Simulation summary

HSE06 run on rhombohedral lanthanum aluminate, Pb_{Al} defect, 25% Pb finished: theoretical maximum gap around the Fermi energy = 2.061 eV, theoretical ε(lowest unoccupied) − ε(highest occupied) = 0.755 eV, total spin moment m_s of the cell = 1 μ_B, highest spin magnetic moment among all atomic sites = 0.232 μ_B; vs experimental value: undoped LaAlO3 (R-3c): band gap = 5.6 eV (single crystal, optical measurement)
SG4 run on InGa₆AlN₈ in P4̄m2, neutral In_{Ga} defect (site 1 of 2), 32-atom cell finished: theoretical maximum gap around the Fermi energy = 1.391 eV, theoretical ε(lowest unoccupied) − ε(highest occupied) = 1.391 eV
r2SCAN0 run on MgCd₂ZnO₄ in P1, neutral v_{Zn} defect, 32-atom cell (remark: doubtful) finished: theoretical maximum gap around the Fermi energy = 1.384 eV
HSE06 run on Ca₃SiO in Imma, S_{O} defect, 25% S finished: theoretical maximum gap around the Fermi energy = 1.093 eV, theoretical ε(lowest unoccupied) − ε(highest occupied) = 1.093 eV; vs experimental value: undoped Ca3SiO (Imma): band gap = 0.87 eV (powder, diffuse reflectance)
DD-RSH-CAM run on NaLiTe in P6̄2m, Bi_{Te} defect (next to 6 Li and 3 Na), 11.1% Bi (remark: doubtful: the k-mesh, or the interpolation on it, may be too coarse) finished: theoretical maximum gap around the Fermi energy = 1.825 eV
HSE06 run on copper selenate in C2/c, Ta_{Se} defect, 1 in 6 (remark: doubtful) finished: theoretical maximum gap around the Fermi energy = 2.700 eV
r²SCAN run on 8H-SiC in P63mc, Fe substituting for Si (site 1 of 4), 12.5% Fe finished: theoretical maximum gap around the Fermi energy = 0.316 eV, theoretical ε(lowest unoccupied) − ε(highest occupied) = 0.316 eV; vs experimental value: undoped SiC (8H, P63mc): band gap = 2.86 eV (indirect, exciton gap)
HSE06 run on HfSiC₂ in P4̄m2, Sb_{Si} defect, 1 in 8 finished: theoretical maximum gap around the Fermi energy = 0.354 eV, theoretical ε(lowest unoccupied) − ε(highest occupied) = 0.000 eV
PBEsol run on Cs₃SbTe₃ in R3m finished: theoretical maximum gap around the Fermi energy = 1.096 eV, theoretical ε(lowest unoccupied) − ε(highest occupied) = 1.096 eV
DD-r2SCANH run on InGa₃Al₂N₆ in P31m, P_{N} defect (next to 1 Al and 3 Ga), 1 in 18 finished: theoretical maximum gap around the Fermi energy = 3.322 eV, theoretical ε(lowest unoccupied) − ε(highest occupied) = 3.322 eV
DD-PBE0 run on CsNbP₂O₈ in C2/m, neutral Hᵢ defect, 36-atom cell (remark: doubtful: a hybrid seldom loses a moment, so this one has probably kept a false state from its start) finished: theoretical maximum gap around the Fermi energy = 4.708 eV, theoretical ε(lowest unoccupied) − ε(highest occupied) = 0.000 eV, total spin moment m_s of the cell = 0.000 μ_B, highest spin magnetic moment among all atomic sites = 0.256 μ_B
HSE06 run on B2 Ba2 O6 Sr1 in R-3m, no. 166, zinc dopant on a boron site, 1 in 8 finished: theoretical maximum gap around the Fermi energy = 4.527 eV, theoretical ε(lowest unoccupied) − ε(highest occupied) = 0.000 eV, total spin moment m_s of the cell = 1 μ_B, highest spin magnetic moment among all atomic sites = 0.218 μ_B
HSE06 run on ordered AlP₀.₅As₀.₅ in C222 finished: theoretical maximum gap around the Fermi energy = 2.101 eV, theoretical ε(lowest unoccupied) − ε(highest occupied) = 2.101 eV
DD-RSH-CAM run on CaLaCuSe2Te in Cmcm, As substituting for Te, 1 in 6 (remark: doubtful: the k-mesh, or the interpolation on it, may be too coarse) finished: theoretical maximum gap around the Fermi energy = 0.953 eV, total spin moment m_s of the cell = 1 μ_B, highest spin magnetic moment among all atomic sites = 0.248 μ_B
HSE06 run on AgInGa₄Te₈ in C2, As_{Te} defect (site 1 of 4), 12.5% As finished: theoretical maximum gap around the Fermi energy = 1.069 eV, theoretical ε(lowest unoccupied) − ε(highest occupied) = 0.000 eV
HSE06 run on Be2ZnTe3 in Cc, neutral Zn-on-Be antisite (site 1 of 2), 36-atom cell finished: theoretical maximum gap around the Fermi energy = 2.739 eV, theoretical ε(lowest unoccupied) − ε(highest occupied) = 2.739 eV